Simulation summary

## calcium zinc phosphide CaZn2P2 (P-3m1), (0001) facet, Zn-terminated, with P beneath, from the bulk band edges
HSE06 results
VBM depth below vacuum: 4.68 eV
lab value: CaZn2P2 (P-3m1): ionisation energy 5 eV (powder, photoelectron yield spectroscopy)

## BaYAuTeSe2 (Cmcm), (130) facet, Au-terminated, with Ba beneath
r²SCAN+rVV10 results
isotropic surface stress f (tensile positive): 0.6 N/m

## zinc-blende GaSb (F-43m), Si on Sb's site next to Zn on Ga's site
HSE06 results
μ_spin(q = -2): 0 μ_B

## yttrium cobalt carbide Y2CoC (Immm), (105) facet, terminated by half a layer of Y, with half a layer of CoC, half a layer of Y and Y beneath
r²SCAN+rVV10 results
workfunction: 3.26 eV

## monoclinic ZrO2 (P21/c), vacancy–vacancy complex (VO–VO)
r²SCAN results
Eb for V_{O} (q = -1) + V_{O} (q = -1) -> (V_{O}-V_{O}) (q = -2) (energy released on pairing): 0.22 eV

## CaRu2As2 (I4/mmm), (101) surface, ending in As over Ru
r²SCAN results
isotropic surface stress f (tensile positive): 1.3 N/m

## hcp Al, single copper impurity atom
r²SCAN results
remark: it replaces Al
impurity solution energy relative to its pure element: 0.00 eV
misfit volume ΔV: -6.1 Å³ per solute atom
binding energy Eb of the most strongly bound adjacent solute–vacancy pair: 0.08 eV

## In2S3 (I41/amd), neutral S vacancy, site 16h at 0 0.01 0.75, S-rich
r²SCAN results
unrelaxed formation energy E_f: 3.18 eV
ΔM_tot: 0.0 μ_B

## B2 HfRh, single aluminum impurity atom
r²SCAN results
remark: it replaces Hf
enthalpy of solution at saturation: 0.49 eV
misfit volume ΔV: -6.9 Å³ per solute atom

## 3R-MoS2 (R3m), small electron polaron
r²SCAN+rVV10 results
remark: no self-trapped carrier was found
polaron stabilization energy: 0.00 eV

## monoclinic HfO2 (P21/c), vacancy of Hf next to a vacancy of O
PBE0 results
remark: the host may rearrange around v_Hf–v_O(0)
trap level Et − Ev (0/2-): 2.05 eV

## Cd4ZnSe5 (R3m), Se on Cd's site, site 3a at 0 0 0.4
HSE06 results
remark: further charges may be stable
trap level Et − Ev (2+/+): 0.16 eV
trap depth Ec − Et (2+/+): 1.41 eV
trap level Et − Ev (+/0): 0.43 eV
trap depth Ec − Et (+/0): 1.13 eV
trap level Et − Ev (0/2-): 1.49 eV
trap depth Ec − Et (0/2-): 0.07 eV